DFT results

PBEsol run on NbNiSi (F-43m) finished: C44 = 80.45 GPa, ν_H = 0.322, longitudinal sound velocity v_l (polycrystalline) = 6.617 km/s, aggregate shear-wave velocity V_S = 3.389 km/s, Debye temperature from elastic constants = 460.9 K
PET-OMAD-S (machine-learned potential) run on Sc2Pb2CP2 (P-6m2) finished: C44 = 9.23 GPa
PET-OMat-S (machine-learned potential) run on PbGe3 (P3m1) finished: C44 = 21.00 GPa
GFN1-xTB (tight binding) run on Ti4MoN3 (P63/mmc) finished: C44 = 66.31 GPa, ν_H = 0.336, longitudinal sound velocity v_l (polycrystalline) = 6.900 km/s, aggregate shear-wave velocity V_S = 3.426 km/s, Debye temperature from elastic constants = 506.6 K
MACE-MPA-0 (machine-learned potential) run on BiBa2NbO6 (P4/mmm) finished: C44 = 30.87 GPa
PET-OMat-S (machine-learned potential) run on TaMoN2 (P-3m1) finished: C44 = 268.9 GPa, ν_H = 0.250, longitudinal sound velocity v_l (polycrystalline) = 7.120 km/s, aggregate shear-wave velocity V_S = 4.112 km/s, Debye temperature from elastic constants = 621.3 K
SevenNet-0 (machine-learned potential) run on Cu2InAlO4 (P-3m1) finished: C44 = 17.09 GPa
PET-OMat-S (machine-learned potential) run on ordered InP0.5Sb0.5 (R3m) finished: C44 = 19.12 GPa
PBEsol run on wurtzite HgS (P63mc) (remark: doubtful) finished: C44 = 11.03 GPa, ν_H = 0.401, longitudinal sound velocity v_l (polycrystalline) = 3.207 km/s, aggregate shear-wave velocity V_S = 1.302 km/s, Debye temperature from elastic constants = 148.2 K; vs measured: HgS (cinnabar, P3121): longitudinal speed of sound = 2.4 km/s, transverse speed of sound = 1.27 km/s; HgS (phase not stated): Debye temperature = 152 K (calorimetric, extrapolated to 0 K)
MACE-MPA-0 (machine-learned potential) run on Na2MnCoAs2 (P-4m2) finished: C44 = 18.67 GPa
MACE-MPA-0 (machine-learned potential) run on Pb5Zr3Hf2O15 (R3m) finished: C44 = 43.38 GPa, ν_H = 0.307, longitudinal sound velocity v_l (polycrystalline) = 4.831 km/s, aggregate shear-wave velocity V_S = 2.548 km/s, Debye temperature from elastic constants = 343.4 K
revPBE run on Ag (Fm-3m) finished: C44 = 37.23 GPa; vs measured: C44 = 46.1 GPa (single crystal)
PBEsol run on Ba3PbS4 (Pm-3m) finished: C44 = 16.83 GPa, ν_H = 0.273, longitudinal sound velocity v_l (polycrystalline) = 4.043 km/s, aggregate shear-wave velocity V_S = 2.258 km/s, Debye temperature from elastic constants = 239.5 K
r²SCAN run on Li2AgSn (Fm-3m) finished: C44 = 44.84 GPa, ν_H = 0.322
MACE-MPA-0 (machine-learned potential) run on Co2HfPt2 (I4/mmm) finished: C44 = 43.11 GPa, ν_H = 0.417
PET-MAD-S 1.6+D3(BJ) (machine-learned potential) run on ilmenite-type MgGeO3 finished: C44 = 92.44 GPa, ν_H = 0.256, longitudinal sound velocity v_l (polycrystalline) = 8.127 km/s, aggregate shear-wave velocity V_S = 4.656 km/s, Debye temperature from elastic constants = 724.2 K; vs measured: longitudinal speed of sound = 7.97 km/s (ilmenite structure, polycrystal), transverse speed of sound = 4.21 km/s (ilmenite structure, polycrystal)
PBEsol run on ZrSiSe (P4/nmm) finished: C44 = 89.35 GPa, ν_H = 0.220, longitudinal sound velocity v_l (polycrystalline) = 6.120 km/s, aggregate shear-wave velocity V_S = 3.669 km/s, Debye temperature from elastic constants = 461.0 K
r²SCAN run on fcc Ti finished: C44 = 67.11 GPa, ν_H = 0.346, longitudinal sound velocity v_l (polycrystalline) = 6.000 km/s, aggregate shear-wave velocity V_S = 2.912 km/s, Debye temperature from elastic constants = 376.2 K; vs measured: Ti (P63/mmc): longitudinal speed of sound = 6.07 km/s (polycrystal, 295 K), transverse speed of sound = 3125 m/s (298 K); Ti (phase not stated): Poisson's ratio = 0.306 (120 K); Ti (α, A3, P63/mmc): Debye temperature = 415 K
PET-OMAD-S (machine-learned potential) run on ordered Zr0.5Ti0.5Si (P-6m2) finished: C44 = 117.9 GPa, ν_H = 0.273, longitudinal sound velocity v_l (polycrystalline) = 6.738 km/s, aggregate shear-wave velocity V_S = 3.765 km/s, Debye temperature from elastic constants = 480.8 K
PBEsol run on LiInTe2 (P3m1) (remark: doubtful) finished: C44 = 5.79 GPa, ν_H = 0.358, longitudinal sound velocity v_l (polycrystalline) = 2.663 km/s, aggregate shear-wave velocity V_S = 1.253 km/s, Debye temperature from elastic constants = 132.3 K
PET-OMat-S+D3(BJ) (machine-learned potential) run on ordered Na0.5Li2.5P (P3m1) finished: C44 = 26.22 GPa, ν_H = 0.182, longitudinal sound velocity v_l (polycrystalline) = 7.197 km/s, aggregate shear-wave velocity V_S = 4.486 km/s, Debye temperature from elastic constants = 597.7 K
GFN1-xTB (tight binding) run on Co3IrSi4 (R3) finished: C44 = 66.35 GPa, ν_H = 0.339, longitudinal sound velocity v_l (polycrystalline) = 5.603 km/s, aggregate shear-wave velocity V_S = 2.769 km/s, Debye temperature from elastic constants = 400.2 K
PET-OMAD-S (machine-learned potential) run on Zr4AlInN2 (P-6m2) finished: C44 = 86.02 GPa, ν_H = 0.246, longitudinal sound velocity v_l (polycrystalline) = 5.954 km/s, aggregate shear-wave velocity V_S = 3.457 km/s, Debye temperature from elastic constants = 448.1 K
MACE-MPA-0 (machine-learned potential) run on ScBN2 (P4/mmm) finished: C44 = 107.7 GPa
MACE-MPA-0 (machine-learned potential) run on CaAgAs (P63/mmc) finished: C44 = 25.19 GPa, ν_H = 0.283, longitudinal sound velocity v_l (polycrystalline) = 3.974 km/s, aggregate shear-wave velocity V_S = 2.187 km/s, Debye temperature from elastic constants = 256.3 K; vs measured: CaAgAs (P-62m): Debye temperature = 278 K (single crystal, calorimetric, low-temperature Cp/T fit with T^3 and T^5 terms)
PBEsol run on AlGaSe3 (R32) finished: C44 = 23.78 GPa, ν_H = 0.322, longitudinal sound velocity v_l (polycrystalline) = 4.685 km/s, aggregate shear-wave velocity V_S = 2.402 km/s, Debye temperature from elastic constants = 291.1 K
SevenNet-0 (machine-learned potential) run on ordered IrGe0.25Si0.75 (R3) finished: C44 = 9.04 GPa
PET-OMat-S (machine-learned potential) run on Hf3Si3N8 (R3) finished: C44 = 85.70 GPa, ν_H = 0.289, longitudinal sound velocity v_l (polycrystalline) = 6.013 km/s, aggregate shear-wave velocity V_S = 3.277 km/s, Debye temperature from elastic constants = 477.4 K
PBE run on Yb2SO (P4/mmm) (remark: doubtful) finished: C44 = 49.56 GPa, ν_H = 0.182, longitudinal sound velocity v_l (polycrystalline) = 4.223 km/s, aggregate shear-wave velocity V_S = 2.633 km/s, Debye temperature from elastic constants = 329.0 K
PET-OMat-S (machine-learned potential) run on MoP (P-6m2) finished: C44 = 174.8 GPa, ν_H = 0.224, longitudinal sound velocity v_l (polycrystalline) = 7.395 km/s, aggregate shear-wave velocity V_S = 4.412 km/s, Debye temperature from elastic constants = 596.3 K; vs measured: Debye temperature = 573 K (hexagonal WC-type, single crystal, calorimetric, specific heat)
MACE-MPA-0 (machine-learned potential) run on Zn3SiO5 (P4/nmm) finished: C44 = 55.38 GPa, ν_H = 0.343, longitudinal sound velocity v_l (polycrystalline) = 6.519 km/s, aggregate shear-wave velocity V_S = 3.190 km/s, Debye temperature from elastic constants = 479.6 K
EDIP (force field) run on 2H-SiC (P63mc), initial structure: wurtzite finished: C44 = 142.2 GPa, ΔE (vs. P63mc phase) = 0.00 meV atom⁻¹, ν_H = 0.225, Vickers hardness predicted by an empirical model = 22.99 GPa, longitudinal sound velocity v_l (polycrystalline) = 11.56 km/s, aggregate shear-wave velocity V_S = 6.890 km/s; vs measured: SiC (phase not stated): Knoop hardness = 2500 kgf/mm² (100 g load, average), longitudinal speed of sound = 12000 m/s (ceramic, sintered, typical value), transverse speed of sound = 7.2 km/s (ceramic, armour-grade tile, density 3.155 g/cm3, ultrasonic); SiC (α, P63mc): Poisson's ratio = 0.142 (ceramic, 298 K, sintered)